K2HgTiSe4 (I-42m)
functional: LDA
remark: doubtful
average electron effective mass: 2.26 m0

Ga4InP2As3 (Imm2), uniaxial [010] strain of -2%
functional: HSE06
calculated band gap Eg: 1.47 eV

InCu6V (P4/mmm), using the VPd6In cell parameters
functional: optB88-vdW
net magnetization: 0.32 μB/atom

Rh2CrTe4 (C2/m)
functional: v2-sregTM
net magnetization: 0.50 μB/atom

Ir2Fe (Fmmm)
functional: PBEsol
atomic volume: 13.0 Å³/atom

GaLi2Ba (R-3m)
functional: PET-OMAD-S (machine-learned potential)
bulk modulus B: 21 GPa

Mo3MnV4 (P4/mmm), P4/mmm ordered phase, 33% dissimilar pairs
functional: PET-OMat-S (machine-learned potential)
atomic volume: 13.9 Å³/atom

r-BN, P = 3 GPa
functional: LDA
calculated minimum direct energy gap: 4.616 eV
lab value: BN (hexagonal layered, P63/mmc): smallest direct gap = 6.36 eV (film, 300 K, photocurrent excitation spectroscopy)